Calculated properties

According to r²SCAN, Li2RuTeO6 (Pnn2) has a computed band-gap energy of 0.29 eV.

At the r²SCAN level, the strontium iron nitride Sr3FeN3 (Cmcm, no. 63) shows a computed band-gap energy of 0.39 eV.

At the r²SCAN level, the potassium sodium bismuth oxide KNa4BiO5 (C2/m, no. 12) shows a computed band-gap energy of 1.31 eV.

According to HSE06, CaSnGeO5 (C2/c, no. 15) has a computed band-gap energy of 4.52 eV.

At the r²SCAN level, the vanadium rhodium germanide VRh4Ge2 (R-3m, no. 166) shows a computed band-gap energy of 0.00 eV.

According to r²SCAN, Sc2Pd3Al intermetallic (P-3m1, no. 164) has a computed band-gap energy of 0.00 eV.

Experimentally, CoP2 (P21/c) has a band gap of 0.34 eV (powder, temperature dependence of resistivity). According to HSE06, cobalt diphosphide (CoP2) (P21/c, no. 14) has a computed band-gap energy of 0.77 eV.

According to HSE06, the rubidium potassium gold antimonide RbK3Au2Sb2 (Pm, no. 6) has a computed band-gap energy of 1.47 eV.

According to r²SCAN, TaNb5Ru6 intermetallic (Cmmm, no. 65) has a computed band-gap energy of 0.00 eV.

At the r²SCAN level, V2Rh5Ge (Pbam) shows a computed band-gap energy of 0.00 eV.

At the HSE06 level, NaAlOSe (Pmc21) shows a computed band-gap energy of 4.00 eV.

At the HSE06 level, the yttrium copper selenide Y2CuSe4 (P21/m, no. 11) shows a computed band-gap energy of 0.00 eV.

According to HSE06, C9H7BrO2 (P1, no. 1) has a computed band-gap energy of 3.62 eV.

According to HSE06, the thallium tungsten chloride Tl2WCl6 (I4/mmm, no. 139) has a computed band-gap energy of 1.10 eV.

According to HSE06, C25H31O2Rh (P1, no. 1) has a computed band-gap energy of 3.49 eV.

At the HSE06 level, Cs3RbAu6S5 (P31m) shows a computed band-gap energy of 3.08 eV.